First-principles data

gaseous Al(C5Me5), name: (pentamethylcyclopentadienyl)aluminium
functional: ωB97X-D3(BJ)
zero-point energy: 6.087 eV

uncovered (0001) face of ruthenium, surface Ru atom (bonded to H and 9 Ru, and to C of the adsorbate; 0.1 Å above the adsorbate-free surface's top heavy atom) beside reacted Hf(MeCp)2Me(OMe) (split into C13H17HfO (on Ru) and CH3 (on Ru)), at a coverage of 0.63/nm²
functional: r2SCAN on r2SCAN+rVV10 geometries
remark: other products may be lower
Bader charge of Ru (ground state): -0.02 e
Bader charge of Ru (with the core hole, counting its charge): -0.28 e

Si(100)-(2×1):H with one H bonded to each Si of every dimer, band of the umbrella of CH3 bonded to Al (2 modes per cell) at the reacting site after the step Si-H* + AlMe3 → Si-AlMe2* + CH4, 1.2 nm² surface cell
functional: rev-vdW-DF2
remark: the product may have lower forms
harmonic wavenumber (intensity-weighted mean): 1173 cm-1

uncovered (110) face of molybdenum, C atom (bonded to H, 2 C and Mo, and to Mo of the surface; C-C 1.43 to 1.48 Å, C-Mo 2.24 Å, C-surface Mo 2.32 Å) of intact adsorbed Mo(C6H6)2, at a coverage of 0.89/nm²
functional: r2SCAN ΔSCF on r2SCAN+rVV10 geometries
remark: its lab check passed, but had no case like this; partly dissociated, with a bond stretched by over 18%; at best metastable, as a reacted form is lower
core-level C 1s binding energy (from the Fermi level, calibrated to one measured line): 284.68 eV

the reaction Rh(Cp)* + O* → Rh(cyclo[CCHCHCHCH])* + OH* on Rh(211)
functional: RPBE//rev-vdW-DF2
activation barrier from the separately adsorbed reactants: 1.27 eV

RbAu3Ga2 (Pnma), axes b < c < a
functional: r2SCAN
lattice constant a: 13.436 Å
lattice constant b: 5.631 Å
lattice constant c: 7.041 Å
lab value: a = 13.384, b = 5.577, c = 7.017 Å (293 K, diffraction, on the paper's own axes)

β-Ga2O3 (C2/m), Mg on Ga's site, octahedral Ga site, charge -1, no free-carrier scattering, 1e20 defects/cm³
functional: HSE06 (partly with r2SCAN force constants) + T-matrix and Boltzmann transport
remark: the same calculation in r2SCAN missed its lab check on dopants that give free carriers; the defect's scattering is probably a little low
mean phonon-defect scattering rate from the force-constant change alone (1.5 THz): 0.15 ns⁻¹
mean phonon-defect scattering rate from the force-constant change alone (2 THz): 0.70 ns⁻¹
mean phonon-defect scattering rate from the force-constant change alone (3 THz): 3.2 ns⁻¹
mean phonon-defect scattering rate from the force-constant change alone (4 THz): 11 ns⁻¹
mean phonon-defect scattering rate from the force-constant change alone (6 THz): 17 ns⁻¹

pair of neutral Ti and Te atoms in vacuum, lowest unrestricted SCF solution located
functional: scalar-relativistic ωB97M-V
remark: unlike r2SCAN's
net number of unpaired spins (1.1 Å apart): 0.00
net number of unpaired spins (1.3 Å apart): 2
net number of unpaired spins (1.4 Å apart): 2

electron-impact ion-pair formation from gas-phase ZrH₂Cl giving ZrHCl⁺ and H⁻
functional: r2SCAN-D4//ωB97X-D3(BJ)
remark: not checked against measurements; a structure keeps a stray imaginary mode
thermochemical threshold energy at 0 K: 9.42 eV

Gd- and Ta-codoped o-HfO₂ (Pca2₁), Gd at 3.12% and Ta at 3.12% of the cation sublattice, at zero stress, single quasirandom Hf₃₀GdTaO₆₄ supercell without domain walls, tensor axes: 1 long axis, 3 along P (P = 0 in fluorite)
functional: r2SCAN+rVV10
remark: not checked against measurements
elastic constant C11: 399 GPa
elastic constant C22: 413 GPa
elastic constant C33: 398 GPa
elastic constant C23: 134 GPa
elastic constant C13: 117 GPa
elastic constant C12: 155 GPa

interstitially incorporated Mo in amorphous NbN, relaxed from the largest voids, site-averaged
functional: r2SCAN
remark: a learned potential made the glass
Bader charge of Mo (at rest): 0.89 e
Bader volume of Mo (at rest): 13.7 Å³
magnetic moment of Mo (at rest): 0.0 μB
distance from Mo to its nearest atom (at rest): 2.09 Å

a-InGaZnO₄ (cooling rate 270 K/ps), O atom (bonded to 1 Ga and 2 Zn; to 1 In, 1 Ga and 1 Zn without the defect; 1.55 Å from the defect) at interstitial H (charge -1; as a hydroxyl; nearest metals Ga at 2.5 Å, Zn at 2.6 Å, Zn at 2.7 Å, In at 2.7 Å and Zn at 2.8 Å)
functional: LAK on r2SCAN geometries
remark: such values missed their lab check; a learned potential made the glass; it may ionize in a larger cell; metals trap two of the electrons, and in HSE06 such forms are almost never as stable as charge +1; includes a lasting rearrangement of the glass
quadrupole coupling C_Q of ¹⁷O: -4.11 MHz

bare β-Si3N4(0001), band of the C-C stretch of CH3 bonded to C (mixed with the rock of CH3 bonded to C; N-C stretch of CH3 bonded to N; the higher in wavenumber of 2 such; one mode per cell) at the reacting site after the step Hf(NEtMe)4 → Hf(NEtMe)3* + NEtMe*, 1.5 nm² cell
functional: PBEsol
remark: the product may have lower forms
mean length of the stretching bonds: 1.515 Å

the gas-phase ion-pair formation e⁻ + GaF3(C2H4) → GaF3⁻ + C2H4⁺ + e⁻
functional: ωB97M-V//ωB97X-D3(BJ)
remark: not checked against measurements
thermochemical threshold energy at 0 K: 9.10 eV

free-standing HfO₂ slab (parent phase: polar orthorhombic Pca21, orientation: (001), cation layers: 6), P ∥ c, 1×2 supercell of area 52 Å², 2 OH⁻/H⁺ adsorbate pairs on the +/− polar faces, 1 Mg on Hf sites plus 1 V_O, dopants in the first cation layer at the − face
functional: one-shot HSE06 on r2SCAN+rVV10 orbitals and geometries
remark: the same calculation in r2SCAN+rVV10 missed its lab check; the doped film is only metastable with the dopants in the middle
segregation energy from the film's middle (negative if favorable): -0.991 eV per Mg

uncovered (0001) face of cobalt, surface Co atom (bonded to H and 9 Co, and to Si of the adsorbate; 0.1 Å above the adsorbate-free surface's top heavy atom; one of 3 alike) beside reacted SiH3(NiPr2) (split into C6H15NSi (on Co) and 2 × H (on Co)), at a coverage of 1.19/nm²
functional: r2SCAN on r2SCAN+rVV10 geometries
remark: other products may be lower
Bader charge of Co (ground state): -0.17 e
Bader charge of Co (with the core hole, counting its charge): -0.20 e
local spin moment of Co (ground state): 1.36 μB
local spin moment of Co (with the core hole): 0.24 μB
range of the initial-state Co 2p3/2 shifts over the like atoms (highest less lowest): 0.08 eV

the aqueous cleavage of the Mo-O bond of MoO2(OH)-OMoO2OH (a cluster model of MoO3) by H2SO4, 3 further explicit waters, etchant at 1 mol/L, its parts already together, a path on which the metal first binds the new group
functional: LC-ωPBE-D3(BJ)/SMD//B3LYP-D4
remark: this method missed its lab check; includes the metal's uptake of water; the metal may hold too few waters; forms with a further bridge, which can be much lower, were left out
Gibbs energy of the reactant complex relative to the separated reactants (25 °C): 18.1 kJ/mol
Gibbs energy of the first transition state relative to the separated reactants (Mo-O forms, 25 °C): 40.6 kJ/mol
Gibbs energy of the intermediate relative to the separated reactants (with the bond whole and a new group other than water on the metal, 25 °C): -6.8 kJ/mol
Gibbs energy of the product complex relative to the separated reactants (25 °C): 38.7 kJ/mol

NbSi2 (P6222), Ti on Nb's site
functional: PBEsol
remark: not checked against measurements
formation energy relative to that of Ti's most stable site (extreme Nb-rich limit, where a native defect costs no energy): 0.96 eV
formation energy relative to that of Ti's most stable site (extreme Si-rich limit, where a native defect costs no energy): 0.00 eV
formation energy relative to that of Ti's most stable site (chemical potentials midway between their two extremes): 0.00 eV

clean NiSi(010) slab (Miller indices referred to the Pnma cell with b shortest), Al atom (bonded to 3 C, and to 2 Ni of the surface) of intact adsorbed AlEt3, at a coverage of 0.89/nm²
functional: r2SCAN on r2SCAN+rVV10 geometries
remark: the thin slab distorts; the surface is metastable, as it has a lower form; at best metastable, as a reacted form is lower
Bader charge of Al (ground state): 2.15 e
Bader charge of Al (with the core hole, counting its charge): 1.67 e
adsorbate's gain of Bader electrons with the core hole (which overstates the charge transfer): 1.04

wurtzite Al₀.₆₇Sc₀.₃₃N doped with 8.33% Ga on the cation sites, (0001) thin film under 0% biaxial strain, one quasirandom Al₂₈Sc₁₆Ga₄N₄₈ supercell
functional: r2SCAN
remark: not checked against measurements
static permittivity perpendicular to c (at fixed strain): 9.62
static permittivity along c (at fixed strain): 13.04

LuSi (Cmcm), Si vacancy
functional: r2SCAN
remark: this method missed its lab check on diffusion in compounds; a lower path may exist
migration barrier (along a): 4.18 eV
activation energy of diffusion, formation plus migration (along a, stoichiometric crystal at 300 °C): 6.29 eV
migration barrier (along b): 4.31 eV
activation energy of diffusion, formation plus migration (along b, stoichiometric crystal at 300 °C): 6.41 eV

pair of neutral H and W atoms in vacuum, lowest-energy electronic solution found, classical scattering integral over the repulsive part of the pair potential, energy as ECM
functional: scalar-relativistic MP2
remark: not checked against measurements
momentum-transfer cross section (at 100 eV): 1.18 Å²

tetragonal P42/nmc phase of HfO₂ with La (6.25% of cation sites) and Sc (6.25% of cation sites), charge-balanced by vacancies on 3.12% of the O sublattice, no applied stress, one SQS realization with cell contents Hf₂₈La₂Sc₂O₆₂
functional: HSE06 on r2SCAN+rVV10 geometries
remark: not checked against measurements; the tetragonal cell is distorted, and is tetragonal only on average
highest filled level relative to the polar Pca21 phase's (aligned at the anions): -0.08 eV
lowest empty level relative to the polar Pca21 phase's (aligned at the anions): 0.78 eV

an O vacancy holding one H in amorphous In-Ga-Zn oxide (In:Ga:Zn = 3:2:1), charge 0, with H bonded to Zn at 1.74 Å, In at 1.94 Å, and 2.72 Å from the nearest O
functional: r2SCAN
remark: a learned potential made the glass
Bader charge of H: -0.44 e

gaseous SbCl2(NCO)⁻, doublet, anion of: dichloro(isocyanato)antimony
functional: ωB97X-D3(BJ)
zero-point energy: 0.397 eV
lowest harmonic wavenumber: 38 cm-1
highest harmonic wavenumber: 2308 cm-1

gas-phase reaction AlHCl⁻ → AlH + Cl⁻
functional: ωB97M-V//ωB97X-D3(BJ)
remark: not checked against measurements
dissociation energy at 0 K: 1.59 eV

wz-Al₀.₇₅Sc₀.₂₅N:Ca,Zr with 8.33% Ca and 8.33% Zr as percentages of all cation sites, no applied stress, one SQS realization with cell contents Al₂₈Sc₁₂Zr₄Ca₄N₄₈
functional: LDA
remark: not checked against measurements
lattice constant a: 3.322 Å
lattice constant c: 4.927 Å

MoPt2-type VNi₂, r²SCAN geometry, a < b < c setting
functional: HSE06 + Boltzmann transport with a constant mean free path
remark: not checked against measurements
transverse orbital magnetoresistance Δρ/ρ (averaged over three axes, with field times mean free path at 100 T nm): 0.52 %
transverse orbital magnetoresistance Δρ/ρ (averaged over three axes, with field times mean free path at 1000 T nm): 18 %
longitudinal orbital magnetoresistance Δρ/ρ (averaged over three axes, with field times mean free path at 100 T nm): 0.42 %
longitudinal orbital magnetoresistance Δρ/ρ (averaged over three axes, with field times mean free path at 1000 T nm): 13 %

fluorite ceric oxide, germanium on the cerium site, Δμi = 0 for all elements, relative to the elemental phases
functional: rev-vdW-DF2 with HSE06 band edges
remark: not checked against measurements
formation energy with Fermi level in mid gap: 7.47 eV
most stable charge with Fermi level in mid gap: 0.00 e

180° domain wall on (010) in ferroelectric orthorhombic Pca2_1 HfO₂ with Al substituted for Hf at the wall, locally Pbca boundary, tetragonal motif reversed, polar layers not offset, defect with charge -1 at (0, 0, 0) in the paraelectric parent cell, 53 Å² of boundary per defect
functional: r2SCAN+rVV10
shortest bond of Al (at its best place at the wall): 1.84 Å
Bader charge of Al (at its best place at the wall): 2.59 e
shortest bond of Al (in its preferred domain): 1.84 Å
Bader charge of Al (in its preferred domain): 2.59 e

a-Al₂O₃ slab with 7.2 surface OH per nm², full inhibitor layer of iodoethane (bound by EtI + H* → C2H5* + HI), surface cell area 1.11 nm², 4.5 molecules nm⁻²
functional: r2SCAN+rVV10
remark: one patch of a glass that a learned potential made; the full layer is unfavourable at 200 °C and 100 Pa; the slab has a lower form
highest occupied level of the slab (relative to vacuum): -5.88 eV
lowest unoccupied level of the slab (relative to vacuum): -1.95 eV

clean (100) facet of the cubic polymorph of TaN (distorted structure), surface Ta atom (bonded to 5 N, and to As of the adsorbate; 0.6 Å below the adsorbate-free surface's top heavy atom; one of 2 alike) beside reacted AsH3 (split into AsH2 (on Ta) and H (on Ta)), at a coverage of 0.65/nm²
functional: PBEsol ΔSCF on r2SCAN+rVV10 geometries
remark: its lab check passed, but had no case like this; the thin slab distorts; the surface is metastable, as it has a lower form; the slab is probably too thin, so it may be 0.4 eV off; other products may be lower
core-level Ta 4f7/2 binding-energy shift (relative to the substrate's own line): -0.33 eV